We ran PBEsol on a sheet of ScSbSeTe2 (remark: doubtful) and found that its electron affinity (EA) is 4.01 eV.
When ZnHgS2 [R3m, No. 160] ((0001) in-plane biaxial strain of +3%, no out-of-plane cell relaxation) is calculated with PET-OMat-S (machine-learned potential) (remark: without LO-TO splitting), the highest optical phonon frequency at Γ is 287 cm⁻¹.
When FeS [I-4m2, No. 119] is calculated with HSE06, the magnetization M is 0.00 Bohr magnetons per atom.
We ran r2SCAN on YSiGeNbO8 [I-4m2, No. 119] and found that its formation energy from the elements is -2.89 eV/atom.
When Hf3ZrMoWN6 [R3] (+1.2% biaxial strain in the (0001) plane) is calculated with r2SCAN, the D(E) averaged from about 0.4 eV below to about 0.4 eV above E_F is 0.413 states/eV per atom, the elastic strain energy is 4.955 meV per atom and the average in-plane stress (tensile positive) is 5.580 GPa.
When pyrite-type PdSe2 ((111) biaxial strain, ε = +1.6%) is calculated with PET-MAD-S 1.6 (machine-learned potential), the cell volume per atom is 20.8 Å^3/atom. When unstrained PdSe2 (Pbca) is measured, the volume is 21.20 Å³/atom (diffraction).
We ran PBEsol on CoIrRuW [Pmmm, No. 47] and found that its formation energy from the elements is -0.16 eV/atom.
When SiGe [Pm, No. 6] (ε_[001] = -1%, uniaxial) is calculated with Tersoff (force field), the elastic strain energy is 0.958 meV per atom and the longitudinal stress in uniaxial tension (+) or compression (−) is -1.435 GPa.
We ran PBEsol on ZnMgO2 [P3m1, No. 156] (ε_[0001] = -3%, uniaxial) and found that its unit-cell parameter a is 3.300 angstrom, its unit cell dimension c is 4.976 angstrom, its D_calc is 4.306 g cm⁻³, its mean nearest-neighbour (NN) spacing is 1.971 angstrom, its shortest center-to-vertex distance in the Mg coordination polyhedron is 1.964 angstrom and its first-shell Mg bond distance (max.) is 1.987 angstrom.
We ran PBE on ZnAuMn2 [P4/mmm, No. 123] and found that its D_calc is 10.19 g cm⁻³, its mean nearest-neighbour (NN) spacing is 2.689 angstrom, its unit-cell parameter a is 3.230 angstrom, its unit cell dimension c is 5.812 angstrom and its ⟨d⟩ from the Au site to its 14 NNs is 2.907 angstrom.
We ran PET-MAD-S 1.6 (machine-learned potential) on NiAl2 [P-3m1] (-2.4% uniaxial strain along [0001]) and found that its elastic strain energy is 6.713 meV per atom and its longitudinal stress in uniaxial tension (+) or compression (−) is -6.622 GPa.
When Fe2GeO5 [Cmc21, No. 36] is calculated with r2SCAN, the highest spin moment of any atom is 4.030 μ_B.
When Se [P3121, No. 152] is calculated with r²SCAN+D3(BJ) (remark: doubtful: it relaxed to a cell whose proportions differ from the given one's by over 8%), the direction-averaged hole mass m_h (harmonic mean) is 0.386 m0. In experiments on it, the hole mass is 1.4 m_e (trigonal, density-of-states).
We ran r2SCAN on PbAl2ZrO6 [P4/mmm] and found that its cell volume per atom is 10.2 Å^3/atom.
We ran MACE-MPA-0 (machine-learned potential) on Zn7S6Se [Imm2, No. 44] ((001) biaxial strain, ε = -0.5%) and found that its cell volume per atom is 20.6 Å^3/atom.
We ran PET-OMat-S (machine-learned potential) on ZrRbBr3 [P63/mmc, No. 194] (+1.5% [1-100]/[11-20] shear strain) and found that its elastic strain energy is 0.141 meV per atom and its tangential stress is 0.090 GPa.